First-principles data

r²SCAN gives rhombohedral ordered Cs0.8Li0.2I (#166) (remark: without LO-TO splitting) a maximum zone-center phonon frequency (no LO-TO splitting) of 197 cm^-1.
r²SCAN gives NbCoSi (F-43m) (remark: without LO-TO splitting) a maximum zone-center phonon frequency (no LO-TO splitting) of 335 cm^-1.
PET-OMat-S+D3(BJ) (machine-learned potential) predicts that rhombohedral ordered In0.2Al0.8N (#166) (remark: without LO-TO splitting) has a maximum zone-center phonon frequency (no LO-TO splitting) of 807 cm^-1.
LDA predicts that delafossite copper(I) gallium oxide ((10-10) in-plane biaxial strain of +1%) (remark: without LO-TO splitting) has a maximum zone-center phonon frequency (no LO-TO splitting) of 711 cm^-1. Experiment gives unstrained CuGaO2 (rhombohedral delafossite, R-3m) a highest zone-centre phonon of 729 cm⁻¹ (Raman spectroscopy).
MACE-MPA-0+D3(BJ) (machine-learned potential) gives ilmenite-type magnesium metagermanate ((10-10) in-plane biaxial strain of -1.5%) (remark: without LO-TO splitting) a maximum zone-center phonon frequency (no LO-TO splitting) of 702 cm^-1. In experiments on unstrained MgGeO3 (R-3), the highest zone-centre phonon is 719 cm⁻¹ (powder, 293 K, Raman spectroscopy).
r²SCAN predicts that orthorhombic K2MgH3F (#71) ((001) in-plane biaxial strain of +1%) (remark: without LO-TO splitting) has a maximum zone-center phonon frequency (no LO-TO splitting) of 1176 cm^-1.
PET-MAD-S 1.6 (machine-learned potential) gives orthorhombic SnGe8Si3 (#25) (remark: without LO-TO splitting) a maximum zone-center phonon frequency (no LO-TO splitting) of 461 cm^-1.
MACE-MPA-0 (machine-learned potential) gives cubic Mn2FeIn (#216) (remark: not the ground state; without LO-TO splitting) a maximum zone-center phonon frequency (no LO-TO splitting) of 210 cm^-1.
r²SCAN gives orthorhombic VNi2 (#63) (remark: without LO-TO splitting) a maximum zone-center phonon frequency (no LO-TO splitting) of 287 cm^-1.
r²SCAN predicts that monoclinic CdZn3Se3Te (#8) (uniaxial strain ∥ [001]: -1.5%) (remark: without LO-TO splitting) has a maximum zone-center phonon frequency (no LO-TO splitting) of 202 cm^-1.
PBEsol+D3(BJ)-ATM predicts that cubic MgRh2In (#225) (remark: without LO-TO splitting) has a maximum zone-center phonon frequency (no LO-TO splitting) of 299 cm^-1.
r²SCAN gives monoclinic Ba2Sc2O5 (#12) (same cell size and shape as Ba2In2O5) (remark: without LO-TO splitting) a maximum zone-center phonon frequency (no LO-TO splitting) of 597 cm^-1.
GGA-PBEsol gives tetragonal ordered Sc0.5Al0.5N (#129) (remark: without LO-TO splitting) a maximum zone-center phonon frequency (no LO-TO splitting) of 774 cm^-1.
r²SCAN gives monoclinic OsRuFe2P8 (#12) (+2% axial strain along [001] at fixed cross-section) (remark: without LO-TO splitting) a maximum zone-center phonon frequency (no LO-TO splitting) of 492 cm^-1.
rVV10 predicts that β-indium(II) selenide (remark: without LO-TO splitting) has a maximum zone-center phonon frequency (no LO-TO splitting) of 211 cm^-1. When it is measured, the highest zone-centre phonon is 227 cm⁻¹ (micro-Raman at room temperature).
PET-OMAD-S (machine-learned potential) predicts that L12 Pt3In (Pm-3m) (+2.25% uniaxial strain along [111], other dimensions held) (remark: without LO-TO splitting) has a maximum zone-center phonon frequency (no LO-TO splitting) of 177 cm^-1.
PET-OMat-S (machine-learned potential) predicts that monoclinic KVBr6 (#12) (remark: without LO-TO splitting) has a maximum zone-center phonon frequency (no LO-TO splitting) of 237 cm^-1.
GFN1-xTB (tight binding) gives tetragonal Ga6P2As3Sb (#115) (remark: without LO-TO splitting) a maximum zone-center phonon frequency (no LO-TO splitting) of 319 cm^-1.
r²SCAN gives Al4P3As (R3m) (-1% biaxial strain in the (0001) plane) (remark: without LO-TO splitting) a maximum zone-center phonon frequency (no LO-TO splitting) of 471 cm^-1.
GGA-PBEsol gives MoAs2 (C2/m) (remark: without LO-TO splitting) a maximum zone-center phonon frequency (no LO-TO splitting) of 308 cm^-1.
HSE06 gives tetragonal YRu2GeSi (#107) ((001) in-plane biaxial strain of +3%) (remark: without LO-TO splitting) a maximum zone-center phonon frequency (no LO-TO splitting) of 369 cm^-1.
PET-OMat-S+D3(BJ) (machine-learned potential) gives InGa3Te2S2 (P3m1) (at 6 GPa) (remark: without LO-TO splitting) a maximum zone-center phonon frequency (no LO-TO splitting) of 330 cm^-1.
GGA-PBEsol predicts that pyrochlore Sc2Si2O7 (Fd-3m) (at 8 GPa) (remark: without LO-TO splitting) has a maximum zone-center phonon frequency (no LO-TO splitting) of 894 cm^-1.
rVV10 predicts that montroydite (HgO) (Pnma) (+2% biaxial strain in the (001) plane) (remark: without LO-TO splitting) has a maximum zone-center phonon frequency (no LO-TO splitting) of 539 cm^-1.